First-principles data

Compound & Space group & Case & Theory & Remark & Result & measured \\
\hline
ScAsSb & #129 & - & TM & - & volume per atom 21.8 Å³ per atom & - \\
Rb$_{2}$VBr$_{5}$ & #107 & under uniaxial strain of -2.4% in the [001] direction & HSEsol & - & largest atomic spin magnetic moment 1.992 μ_B & - \\
Ge$_{2}$H$_{6}$O$_{2}$S & #63 & - & HSE06+D3 & - & electron effective mass 0.77 m_0 & - \\
SiS$_{2}$ & #205 & - & r²SCAN+D3(BJ) & - & density 3.317 g/cm³; mean nearest-neighbour distance 2.329 Å; cell parameter a 5.694 Å; shortest interatomic distance involving Si 2.329 Å & SiS2 (orthorhombic, Ibam): density = 2.02 g/cm³ \\
Ru$_{2}$IrCo$_{3}$Ni$_{2}$ & #47 & +0.75% (001) biaxial strain & PET-OMat-S (machine-learned potential) & - & strain energy E$_{s}$ 1.340 meV/atom; mean in-plane stress (negative in compression) 2.329 GPa & - \\
Pb$_{2}$TiTaO$_{6}$ & #123 & - & DFT (PBEsol) & - & density of states N(E) averaged over approximately E$_{F}$ ± 0.2 eV 0.297 states/eV per atom & - \\
YNbS$_{4}$ & #88 & - & evGW0@r²SCAN & - & calculated minimum direct energy gap 2.059 eV & - \\
Zr$_{4}$Ti$_{4}$Ag$_{3}$Hg & #107 & - & HSE06 hybrid DFT & - & calculated bandgap 0.00 eV & - \\
TiMnPtIn & F-43m & - & TASK & doubtful & density of states N(E) averaged over approximately E$_{F}$ ± 0.2 eV 1.057 states/eV per atom; average v$_{F}$ 3.045 10⁵ m/s; spin polarisation in the vicinity of the Fermi level -63.26 %; largest atomic spin magnetic moment 3.972 μ_B & - \\
Ca$_{2}$ZnSi & #225 & - & r2SCAN meta-GGA & - & volume per atom 23.5 Å³ per atom & - \\
AgAlSeSO$_{8}$ & #8 & - & M06-SX & - & calculated bandgap 5.07 eV & - \\
CsPrCdSe$_{3}$ & #63 & - & DFT (PBEsol) & - & cell parameter a 4.336 Å; b lattice parameter 15.78 Å; lattice constant c 11.21 Å; density 5.400 g/cm³; mean nearest-neighbour distance 2.833 Å & a = 4.356, b = 15.747, c = 11.348 Å (153 K, diffraction, on the paper's own axes), density = 5.318 g/cm³ (orthorhombic, 153 K, calculated from X-ray cell) \\
Zn$_{7}$Se$_{6}$Te & #160 & - & mBEEF & - & harmonic mean of the directional hole effective masses 0.337 m_0 & - \\
SrMoS$_{3}$ & #221 & at p = 1.5 GPa & HSE03 & - & calculated bandgap 0.00 eV & - \\
NaCdI3 & R-3 & -2% biaxial strain in the (0001) plane & HSE06 hybrid DFT & - & cell parameter a 7.559 Å; lattice constant c 22.08 Å; density 4.705 g/cm³; mean nearest-neighbour distance 3.011 Å; shortest center-to-vertex distance in the Cd coordination polyhedron 2.974 Å; maximum distance from Cd to its first-shell neighbors 3.022 Å & - \\
SnSSe & #3 & - & rev-vdW-DF2 & doubtful: it relaxed to a cell whose proportions differ from the given one's by over 8% & volume per atom 28.3 Å³ per atom & - \\
Al$_{2}$Si$_{2}$O$_{7}$ & #11 & - & r2SCAN meta-GGA & - & harmonic mean of the directional hole effective masses 1.945 m_0 & - \\
KO$_{2}$I & #15 & - & r2SCAN meta-GGA & - & minimum optical phonon frequency ω$_{min}$ at the Γ point (imaginary modes negative) 38.77 cm-1; reflectance at 589 nm 13.08 %; optical constant n at 589 nm 2.123; k (589 nm) 0.133; optical constant n at 193 nm 1.855; k (193 nm) 0.305 & - \\
SnS & #11 & - & DFT-LDA & - & bulk modulus K 52 GPa & SnS (Pnma): bulk modulus = 36.6 GPa (synchrotron powder XRD under pressure) \\
Ba$_{4}$Ga$_{6}$O$_{12}$S & #217 & at the lattice parameters of Sr$_{4}$Ga$_{6}$O$_{12}$S & r2SCAN meta-GGA & - & calculated bandgap 2.90 eV & - \\
Zr$_{3}$NbAl$_{2}$C$_{2}$ & #156 & +2% (0001) biaxial strain & PET-OMat-S (machine-learned potential) & - & strain energy E$_{s}$ 11.47 meV/atom; mean in-plane stress (negative in compression) 5.296 GPa & - \\
C$_{4}$H$_{8}$N$_{2}$O$_{2}$Se & #2 & +1% (010) biaxial strain & r²SCAN+D3(BJ) & - & strain energy E$_{s}$ 0.095 meV/atom; mean in-plane stress (negative in compression) 0.214 GPa & - \\
SrLaZn$_{2}$Si$_{2}$ & #164 & +1.5% (0001) biaxial strain & sX-LDA & - & density of states N(E) averaged over approximately E$_{F}$ ± 0.2 eV 0.395 states/eV per atom & - \\
NaLi$_{2}$AcP$_{2}$ & #164 & under uniaxial strain of +1.6% in the [0001] direction & WC & - & optical absorption threshold at 10 per micron 1.419 eV; reflectance at 589 nm 37.01 %; optical constant n at 589 nm 3.553; k (589 nm) 1.353; optical constant n at 193 nm 1.014; k (193 nm) 2.213 & - \\
Yb$_{4}$SiSe$_{3}$ & #47 & - & HSE06 hybrid DFT & - & calculated bandgap 0.00 eV & - \\
B2 PuS & - & - & r2SCAN meta-GGA & - & density of states N(E) averaged over approximately E$_{F}$ ± 0.2 eV 0.717 states/eV per atom; average v$_{F}$ 2.351 10⁵ m/s; spin polarisation in the vicinity of the Fermi level 93.09 %; largest atomic spin magnetic moment 5.678 μ_B & - \\
S & #58 & +1.5% (001) biaxial strain & r²SCANh & - & calculated bandgap 3.08 eV & unstrained S (Fddd): band gap = 2.5 eV \\
C$_{20}$H$_{16}$Br$_{4}$FeS$_{8}$Se$_{8}$ & #2 & under uniaxial strain of -1% in the [010] direction & HSE06+D3(BJ) & - & calculated bandgap 0.00 eV & - \\
C$_{6}$H$_{8}$B$_{2}$Te$_{4}$ & #2 & - & HSE06+D3 & - & calculated minimum direct energy gap 2.405 eV & - \\
CsCdInP$_{2}$ & #12 & - & DFT (PBEsol) & - & volume per atom 29.9 Å³ per atom & - \\
Ba$_{3}$HfMn$_{2}$O$_{9}$ & #164 & applied [0001]–[11$\bar{2}$0] shear of +3% & TASK & - & largest atomic spin magnetic moment 3.081 μ_B & - \\
ZnY$_{2}$Pd$_{3}$ & #123 & -2% (001) biaxial strain & DFT (PBEsol) & doubtful: the k-mesh, or the interpolation on it, may be too coarse & density of states N(E) averaged over approximately E$_{F}$ ± 0.2 eV 0.536 states/eV per atom; strain energy E$_{s}$ 5.253 meV/atom; mean in-plane stress (negative in compression) -1.356 GPa & - \\